Computed values

At the PBEsol level, Cs2ThIBr5 [Cm] shows a formation energy from the elements of -1.91 eV/atom.
At the r2SCAN level, Nb5In3 [Cmmm] shows a lattice parameter a of 8.991 angstrom, a cell parameter along the b axis of 9.000 angstrom, a lattice constant c of 3.778 angstrom, a calculated density of 8.790 g/cm^3 and a nearest-neighbor distance averaged over all atoms of 2.915 angstrom.
At the mBEEF level, SrMg5 [P6/mmm] (lattice parameters set to SrIn5 values) shows an electronic DOS in a window of about ±0.2 eV centered on the Fermi energy of 0.488 states/eV per atom.
According to HSE06, MnFe2Pd3 [P4/mmm] (remark: not the ground state; doubtful: it relaxed to a cell whose proportions differ from the given one's by over 8%) has a formation energy from the elements of -0.45 eV/atom.
At the PBEsol level, Sr2SnS4 [P21/m] shows a softest optical mode frequency at q = 0 (negative if unstable) of -73.80 cm^-1, an orientationally averaged electronic relative permittivity εr,∞ of 5.310 and a polarization-averaged long-wavelength refractive index of 2.304.
According to HSE06, Ga4N3As [P3m1] has an electronic DOS in a window of about ±0.2 eV centered on the Fermi energy of 0.052 states/eV per atom.
At the r2SCAN level, Sc4Ta4Sn3Ge [I4mm] shows a formation energy from the elements of -0.48 eV/atom.
At the PBEsol level, GeSi3 [R3m] (remark: without LO-TO splitting) shows a maximum zone-center phonon frequency (no LO-TO splitting) of 491 cm^-1. Experiment gives Si0.75Ge0.25 (diamond-type random alloy, Fd-3m) a highest zone-centre phonon of 502 cm⁻¹ (film, 300 K, Raman scattering).
At the r2SCAN-L level, InBi [P4/nmm] (biaxially strained by +1.6% in the (001) plane) (remark: doubtful) shows an electronic DOS in a window of about ±0.2 eV centered on the Fermi energy of 0.324 states/eV per atom and an E_strain of 4.286 meV/atom.
At the HSE06 level, InAl2P2Sb [Imm2] shows a theoretical electronic band gap of 0.87 eV.
According to r2SCAN, L12 ZrAl3 [Pm-3m] (at 12 GPa) has an electronic DOS in a window of about ±0.2 eV centered on the Fermi energy of 0.400 states/eV per atom and a mean magnitude of the group velocity on the Fermi surface of 7.788 10⁵ m/s.
At the PET-OMat-S (machine-learned potential) level, Na2MnSnBr6 [R3] shows a softest optical mode frequency at q = 0 (negative if unstable) of 47.50 cm^-1.
According to WC, NaCl-type InTe (biaxially strained by -2.4% in the (111) plane) has an electronic DOS in a window of about ±0.2 eV centered on the Fermi energy of 0.468 states/eV per atom and a mean magnitude of the group velocity on the Fermi surface of 9.862 10⁵ m/s.
According to PET-MAD-S 1.6 (machine-learned potential), Mg2Cd2STe3 [Cm] ((001) in-plane biaxial strain of -3.6%, no out-of-plane cell relaxation) has an E_strain of 25.19 meV/atom and a half-trace of the in-plane stress tensor (compression negative) of -3.811 GPa.
According to PBEsol, Pb2MgSSe2 [Imm2] has a polycrystalline transverse sound velocity of 1.965 km/s and a θD from the mean sound velocity of 223.8 K.
At the r2SCAN+D3(BJ) level, CsK3H4 [I4/mmm] (at 4.5 GPa) (remark: without LO-TO splitting) shows a maximum zone-center phonon frequency (no LO-TO splitting) of 931 cm^-1.
At the vdW-DF2 level, Mo3S2Se4 [P-3m1] (remark: without LO-TO splitting) shows a maximum zone-center phonon frequency (no LO-TO splitting) of 326 cm^-1.
At the PBEsol level, Ir3Ga2B [Pmm2] shows an electronic DOS in a window of about ±0.2 eV centered on the Fermi energy of 0.291 states/eV per atom, a polycrystalline shear modulus in the Voigt-Reuss-Hill approximation of 91.28 GPa, a Hill-averaged Young's modulus of 244.6 GPa, an intraband plasma frequency ωp (isotropic average) of 5.201 eV, a product of resistivity and electron mean free path, averaged over directions of 13.59 10⁻¹⁶ Ω m² and a VRH Poisson's ratio of 0.340.
At the rMS-RPBEl level, TaPt [P4/mmm] shows an electronic DOS in a window of about ±0.2 eV centered on the Fermi energy of 0.518 states/eV per atom and a mean magnitude of the group velocity on the Fermi surface of 6.687 10⁵ m/s.
At the HSE06 level, CsCl-type NiMn (+3% [111] uniaxial strain) shows an electronic DOS in a window of about ±0.2 eV centered on the Fermi energy of 0.133 states/eV per atom, a spin polarization ratio near the Fermi energy of 99.98 %, a largest atomic spin magnetic moment of 4.087 Bohr magnetons, an E_strain of 7.974 meV/atom and a tension-positive uniaxial stress of 7.133 GPa.
At the PET-OMat-S (machine-learned potential) level, MgSbSe2Br [C2/m] shows a bulk modulus K of 21 GPa.
According to r2SCAN+D3(BJ), In3GaTe4 [R3m] has a V/N of 34.5 Å^3/atom.
According to r2SCAN+rVV10, ZrPb2S5Se [P3m1] (remark: doubtful: the gap is so narrow that the bands may be inverted) has a harmonic average of the effective mass of holes over crystal directions of 0.593 mₑ.
At the LDA level, BiGaF6 [R-3] shows a theoretical minimum direct band gap of 4.865 eV.
At the PET-MAD-S 1.6 (machine-learned potential) level, V4AgCuC2 [P-6m2] shows a softest optical mode frequency at q = 0 (negative if unstable) of 57.26 cm^-1.
At the LDA level, CuS [P42/mmc] shows an electronic DOS in a window of about ±0.4 eV centered on the Fermi energy of 0.375 states/eV per atom.
At the r2SCAN level, HfTaSi2 [P4/mmm] shows a formation energy from the elements of -0.23 eV/atom.
According to PET-OMat-S (machine-learned potential), bixbyite Ga2O3 (under 6 GPa pressure) has a V/N of 10.1 Å^3/atom. Experiment gives Ga2O3 (C2/m) at ambient pressure a volume of 10.44 Å³/atom (273 K, diffraction).
At the WC level, CaMg2Pt3 [P4/mmm] (remark: doubtful: it includes the strain energy of another functional's geometry) shows a formation energy from the elements of -0.79 eV/atom.
At the HSE06 level, Pt2Ag3 [R-3m] shows a formation energy from the elements of -0.07 eV/atom.
At the HISS level, Fr4Na4Te3Se [I4mm] shows a V/N of 39.9 Å^3/atom.
According to PBEsol, In2GaAuO6 [P-1] has a bulk modulus K of 169 GPa.